C4H17N8O4PS2 (P-1): theory against experiment

Volume
- experiment: 9.70 Å³/atom (295 K, diffraction)
- calculated, r2SCAN+rVV10: 9.16 Å³/atom